Simulation summary

At the DFT (PBEsol) level, PdIr [R-3m] (+2.4% biaxial strain in the (0001) plane) shows a V/N of 14.7 Å³/atom.

According to rev-vdW-DF2, FeTaSe4 [P-6m2, No. 187] has a V/N of 20.4 Å³/atom.

At the PET-MAD-S 1.6 (machine-learned potential) level, Zn2GeGa5 [P3m1] shows a V/N of 19.7 Å³/atom.

At the DFT (PBEsol) level, SbTe3 [R3m, No. 160] (pressurized to 2 GPa) shows a V/N of 28.8 Å³/atom.

At the MEAM (force field) level, MnFeCo3Ni3 [R-3m, No. 166] (-1.5% (0001) biaxial strain) shows a V/N of 11.0 Å³/atom.

At the r2SCAN meta-GGA level, Tc2Al [I4/mmm, No. 139] (ε_[001] = -1.5%, uniaxial) shows a V/N of 13.8 Å³/atom.

As measured, unstrained Te2V2O9 (Fdd2) has a volume of 13.21 Å³/atom (diffraction). At the PET-MAD-S 1.6 (machine-learned potential) level, Te2V2O9 [Fdd2, No. 43] (+2% (001) biaxial strain) shows a V/N of 13.7 Å³/atom.

At the PET-OMat-S+D3(BJ) (machine-learned potential) level, Ba2ZrTiO6 [P4/mmm, No. 123] shows a V/N of 13.9 Å³/atom.

According to Stillinger-Weber (force field), Cd2ZnSSe2 [Cm, No. 8] (+2% (100) biaxial strain) has a V/N of 25.5 Å³/atom.

At the DFT (PBE) level, Tb3NiSi2Ge [Pnma, No. 62] shows a V/N of 20.1 Å³/atom.

According to rev-vdW-DF2, PbCdS2 [Cm, No. 8] has a V/N of 23.8 Å³/atom.

According to PET-OMat-S (machine-learned potential), HfAuGa [P-6m2] (+4.5% biaxial strain in the (0001) plane) (remark: doubtful) has a V/N of 18.7 Å³/atom.

As measured, CuGaSe2 (I-42d) has a volume of 21.76 Å³/atom (293 K, diffraction). At the DFT (PBEsol) level, chalcopyrite CGSe shows a V/N of 21.5 Å³/atom.

As measured, Pt3Mn (Pm-3m) has a volume of 14.80 Å³/atom (diffraction). At the r2SCAN meta-GGA level, Cu3Au-type Pt3Mn shows a V/N of 15.0 Å³/atom.

According to DFT (PBE), Sc2InGaO6 [R3, No. 146] (+1% (0001) biaxial strain) has a V/N of 11.9 Å³/atom.

According to DFT (PBE), ZrHf5C6 [C2/m, No. 12] has a V/N of 12.6 Å³/atom.